[DFT (PBE)] Mg3Y3Li4Si4 (No. 71): volume = 20 Å³ per atom
[HSE06 hybrid DFT] sodium metaantimonite (No. 15): volume = 16 Å³ per atom
[r2SCAN meta-GGA] MnMg3S4 (No. 221): volume = 18 Å³ per atom
[r2SCAN meta-GGA] Heusler VCo2Si: volume = 11 Å³ per atom
[DFT (PBE)] GaTaSc (No. 129): volume = 20 Å³ per atom
[rev-vdW-DF2] germanium(IV) oxide (No. 162): volume = 17 Å³ per atom; vs expt.: GeO2 (P42/mnm): volume = 9.20 Å³/atom (diffraction)
[r2SCAN meta-GGA] SiBN2H (No. 4): volume = 12 Å³ per atom
[r2SCAN meta-GGA] magnesium thioindate (No. 82): volume = 26 Å³ per atom; vs expt.: MgIn2S4 (Fd-3m): volume = 21.80 Å³/atom (diffraction)